Simulation summary

Formula & Symmetry & Theory & Mean atomic volume [Å³ per atom] & experimental value \\
\hline
Pd$_6$In$_2$B & I4/mmm & r²SCAN & 15.3 & - \\
Cs2PtAs2 & Cmcm & PBE & 35.6 & - \\
RbAu$_3$Se$_2$ & P-3m1 & HSE06 & 32.1 & volume 28.17 Å³/atom (diffraction) \\
Cs$_2$S$_2$O$_3$·H$_2$O & C2/m & r2SCAN+rVV10 & 17.6 & - \\
Tl5OsO6 & C2/m & r²SCAN & 17.6 & - \\
TaMnNi$_2$ & I4/mmm & PBE & 12.8 & - \\
Mn$_3$Co$_5$B$_2$ & P4/mbm & r²SCAN & 10.2 & - \\
BaBeNH & Pmc2$_1$ & PBE & 16.1 & - \\
RbTlBr$_3$ & C2/m & r2SCAN+rVV10 & 37.9 & - \\
silver hexafluorotantalate & P4$_2$/mcm & r²SCAN & 14.7 & volume 14.98 Å³/atom (diffraction) \\
B5Se9Cl3 & P1 & r2SCAN+rVV10 & 25.0 & - \\
AgNi(SeO$_4$)$_2$ & P-1 & r²SCAN & 13.0 & - \\
indium(I) tetraiodoindate(III) & I4$_1$ & PBE & 62.5 & InI2 (Pnna): volume 42.98 Å³/atom (diffraction) \\
PbMg$_2$I$_6$ & P-3m1 & HSE06+D3 & 34.6 & - \\
Pb3WO6 & P21/m & PBE & 20.6 & - \\
YMnV$_2$O$_6$ & Pmc2$_1$ & r²SCAN & 10.5 & - \\
RbAgO$_2$ & Cmcm & r²SCAN & 21.2 & - \\
Se & P-3m1 & PBE & 26.2 & Se (P21/c): volume 30.28 Å³/atom (diffraction) \\
VSO$_4$·H$_2$O & C2/c & r²SCAN & 10.2 & - \\
orthorhombic perovskite lutetium cobalt oxide & - & r²SCAN & 9.9 & volume 10.01 Å³/atom (diffraction) \\
Ni$_2$TaTe$_2$ & Pnma & PBE & 22.0 & volume 19.68 Å³/atom (diffraction) \\
PbFCl-type EuBrF & P4/nmm & r2SCAN+rVV10 & 21.0 & - \\
Co$_2$F$_5$ & Immm & r2SCAN+U & 12.7 & - \\
Ac$_3$Pd$_4$Bi & P-6 & PBE & 26.9 & - \\